Calculated properties

crystal, symmetry, case, method, remark, bulk modulus [GPa], measured
Mg6RhPt5, Cmmm, -, PET-MAD-S 1.6 (machine-learned potential), -, 115, -
Al2ZrO5, Cmcm, -, r2SCAN, -, 171, -
Ce2IrGe, P21/m, -, SevenNet-0 (machine-learned potential), -, 84, -
LaCuP, P63/mmc, -, PBEsol, -, 107, -
TiTa4Mo, F-43m, -, PET-OMat-S (machine-learned potential), -, 171, -
Ta7Co, I4/mmm, -, PET-OMat-S (machine-learned potential), -, 189, -
lead(II) telluride, Cmcm, -, PBEsol, -, 43, PbTe (Fm-3m): bulk modulus = 39.8 GPa
Rh5Ni2, I4/mmm, -, PET-OMat-S (machine-learned potential), -, 224, -
PdAgZnAl, F-43m, -, PBEsol, -, 143, -
ordered Al0.5In0.5S, R-3m, lattice fixed to that of ScInS2, r2SCAN, -, 40, -
MnNi5P, P4/mmm, -, MACE-MPA-0 (machine-learned potential), -, 185, -
InCoS2, R-3m, -, MACE-MPA-0 (machine-learned potential), -, 45, -
AgScSeTe, R3m, -, PBEsol, -, 55, -
Sc4RuIr, I422, 4 GPa, r2SCAN, -, 121, -
titania, P42/mnm, lattice fixed to that of SnO2, r2SCAN, -, 105, "unstrained TiO2 (rutile, P42/mnm): bulk modulus = 206 GPa"
NbNi4Co, F-43m, -, PBEsol, -, 235, -
La2CI2, P-3m1, lattice fixed to that of Y2CI2, rev-vdW-DF2, -, 74, -
LaNiO6Br, P312, -, PBEsol, not the ground state, 137, -
TiTa15, Pm-3m, -, PBEsol, -, 200, -
SnBr2, P-3m1, -, r²SCAN+rVV10, -, 16, -
Y2CoIr2Au, C2/m, -, MACE-MPA-0 (machine-learned potential), -, 143, -
Ga3AlBN5, R3m, -, PET-OMAD-S (machine-learned potential), -, 204, -
Ta2Co7, C2/m, -, MACE-MPA-0 (machine-learned potential), -, 241, -
YSc2As3, I4/mmm, -, PBEsol, -, 88, -